Highest zone-center phonon (calculated without LO-TO splitting): calculated and measured

TmVO4 (I41/amd)
- calculated, r2SCAN meta-GGA: 927 cm⁻¹
- measured: 894 cm⁻¹ (Raman)
- measured: 898 cm⁻¹ (77 K, Raman scattering)

zinc-blende AlSb
- calculated, DFT (PBEsol): 312 cm⁻¹
- calculated, r2SCAN meta-GGA: 314.1 cm⁻¹
- calculated, vdW-DF3-opt2: 308 cm⁻¹
- calculated, DFT (PBE): 304.2 cm⁻¹
- calculated, PBE0: 321 cm⁻¹
- calculated, DFT-LDA: 316.1 cm⁻¹
- calculated, revTPSS: 311.1 cm⁻¹
- calculated, PET-OMAD, harmonic, on a structure that the potential relaxed and DFT didn't: 309 cm⁻¹
- measured: 319 cm⁻¹ (infrared reststrahlen reflectivity)

demicheleite-(Br) (BiSBr)
- calculated, r²SCAN+rVV10: 297 cm⁻¹
- calculated, PBE+D3(BJ): 285.6 cm⁻¹
- calculated, r²SCAN+D4: 298 cm⁻¹
- calculated, rVV10: 271.5 cm⁻¹
- calculated, r²SCAN+D3(BJ): 298.2 cm⁻¹
- measured: 286.7 cm⁻¹ (Raman spectroscopy)
- measured: 287 cm⁻¹ (at room temperature, by Raman spectroscopy, on crystals)

BaSbO3 (Fm-3m)
- calculated, r2SCAN meta-GGA: 611 cm⁻¹
- measured: 672 cm⁻¹ (breathing-distorted cubic perovskite, powder, Raman scattering)

brannerite-type ZnV2O6 (C2/m)
- calculated, r2SCAN meta-GGA: 950 cm⁻¹
- calculated, r²SCAN+rVV10: 935 cm⁻¹
- calculated, DFT (PBEsol): 912.9 cm⁻¹
- calculated, r²SCAN+U: 947 cm⁻¹
- measured: 914 cm⁻¹ (powder, Raman)

ellisite (Tl3AsS3)
- calculated, r2SCAN meta-GGA: 354.3 cm⁻¹
- calculated, DFT (PBEsol): 341.5 cm⁻¹
- measured: 357 cm⁻¹ (powder, 77 K, infrared absorption)

MnPS3 (C2/m)
- calculated, PBEsol+U: 558 cm⁻¹
- calculated, r²SCAN+rVV10: 568 cm⁻¹
- measured: 580.2 cm⁻¹ (monoclinic layered, single crystal, 300 K, Raman)

SmS (Fm-3m)
- calculated, MACE-MPA-0 (machine-learned potential): 223.4 cm⁻¹
- calculated, DFT (PBEsol): 238.8 cm⁻¹
- measured: 185.5 cm⁻¹ (black (divalent) phase, single crystal, 295 K, infrared reflectivity)

rhombohedral AsI3 (R-3)
- calculated, r²SCAN+D4: 206 cm⁻¹
- measured: 216 cm⁻¹ (solid-state vibrational spectra)

Nb2O2F3 (C2/c)
- calculated, r2SCAN meta-GGA: 749 cm⁻¹
- measured: 786 cm⁻¹ (single crystal, 90 K, Raman scattering)

dolomite CaMg(CO3)2 (R-3)
- calculated, PET-OMat-S (machine-learned potential): 1415 cm⁻¹
- calculated, HISS: 1540 cm⁻¹
- calculated, PET-OMAD-S (machine-learned potential): 1426 cm⁻¹
- calculated, HSE06 hybrid DFT: 1492 cm⁻¹
- calculated, DFT (PBEsol): 1441 cm⁻¹
- calculated, r²SCAN+D3(BJ): 1459 cm⁻¹
- calculated, r2SCAN meta-GGA: 1453 cm⁻¹
- measured: 1441 cm⁻¹ (295 K, Raman)

orthorhombic Sb2Se3 (Pnma)
- calculated, HSE06 hybrid DFT: 243 cm⁻¹
- calculated, r2SCAN meta-GGA: 234 cm⁻¹
- calculated, vdW-DF3-opt2: 211 cm⁻¹
- calculated, PET-OMat, harmonic, on a structure that the potential relaxed and DFT didn't: 222 cm⁻¹
- calculated, DFT-LDA: 215.3 cm⁻¹
- calculated, PBE0: 246 cm⁻¹
- calculated, vdW-DF-cx: 213 cm⁻¹
- calculated, rVV10: 205.5 cm⁻¹
- measured: 213 cm⁻¹ (at 300 K, by Raman spectroscopy, on a single crystal)
- measured: 213.3 cm⁻¹ (orthorhombic Pbnm, single crystal, Raman spectroscopy)